Computed values

Compound, Symmetry, Theory, Remark, Maximum zone-center phonon frequency (no LO-TO splitting) [cm^-1], measured
CuHg₂BSe₄, I4̄, r2SCAN meta-GGA, without LO-TO splitting, 536, -
BaSc(BO₃)₂, R3̄, r2SCAN meta-GGA, has imaginary modes; without LO-TO splitting, 1242, -
La2ReO5, I4/m, r2SCAN meta-GGA, without LO-TO splitting, 768, -
MgNbF₆, C2/m, r2SCAN meta-GGA, without LO-TO splitting, 657, -
ScGaS₂, P6₃/mmc, r2SCAN meta-GGA, has imaginary modes; without LO-TO splitting, 367, -
CsCdPO4, P21, r2SCAN meta-GGA, without LO-TO splitting, 1077, -
BaAg₂CuF₆, P2₁/c, r2SCAN meta-GGA, has imaginary modes; without LO-TO splitting, 481, -
Li₂WO₄, R3̄, r2SCAN meta-GGA, without LO-TO splitting, 958, -
Ni₃Mo₂O₈(SeO₃), P1̄, r2SCAN+U, without LO-TO splitting, 984, -
Tl₂FeF₅, P4/mmm, r2SCAN+U, has imaginary modes; without LO-TO splitting, 491, -
Hf₂Co, Fd3̄m, r2SCAN meta-GGA, has imaginary modes; without LO-TO splitting, 185, -
CaLa₂Ta₂N₆, I4/mmm, r2SCAN meta-GGA, without LO-TO splitting, 776, -
W3Se2S4, P-6m2, r2SCAN+rVV10, without LO-TO splitting, 434, -
InP, -, r2SCAN+rVV10, without LO-TO splitting, 300, "highest zone-centre phonon 304 cm⁻¹ (at room temperature, by Raman scattering, on a single crystal)"
beta-LaS₂, -, r2SCAN meta-GGA, without LO-TO splitting, 444, -
Ba3As2O6, P-1, r2SCAN meta-GGA, without LO-TO splitting, 750, -
YNbO₄, P2/c, r2SCAN meta-GGA, without LO-TO splitting, 805, "YNbO4 (M fergusonite (monoclinic), C2/c): highest zone-centre phonon 815 cm⁻¹ (powder, Raman-active modes only, Raman spectroscopy)"
La₂HfN₂Te₂, I4/mmm, r2SCAN meta-GGA, without LO-TO splitting, 504, -
C40 NbGe₂, -, r2SCAN meta-GGA, without LO-TO splitting, 260, -
Ba2Mg2B2TeO10, Cmce, r2SCAN meta-GGA, without LO-TO splitting, 1350, -
CaCo₂P₂, I4/mmm, r2SCAN meta-GGA, without LO-TO splitting, 369, -
RbEu₃F₁₀, Fm3̄m, r2SCAN meta-GGA, without LO-TO splitting, 474, -
Co₂GeS₄, Fd3̄m, r2SCAN meta-GGA, without LO-TO splitting, 340, -
PrSF, P4/nmm, r2SCAN meta-GGA, without LO-TO splitting, 348, -
YCuW2O8, P-1, r2SCAN meta-GGA, without LO-TO splitting, 912, -
GaVO₃, P2₁/m, r2SCAN+U, without LO-TO splitting, 739, -
Ag₂ScInO₄, P3̄m1, r2SCAN meta-GGA, without LO-TO splitting, 663, -
AuSb₂S₂, P2₁/m, r2SCAN+rVV10, has imaginary modes; without LO-TO splitting, 321, -
CuGaTe₂, R3m, r2SCAN+rVV10, without LO-TO splitting, 238, -
AgSO4·H2O, P-1, r2SCAN+rVV10, without LO-TO splitting, 3351, -
MgSnSiO₅, C2/c, r2SCAN meta-GGA, has imaginary modes; without LO-TO splitting, 980, -
ikunolite (Bi4S3), R-3m, r2SCAN+rVV10, without LO-TO splitting, 242, -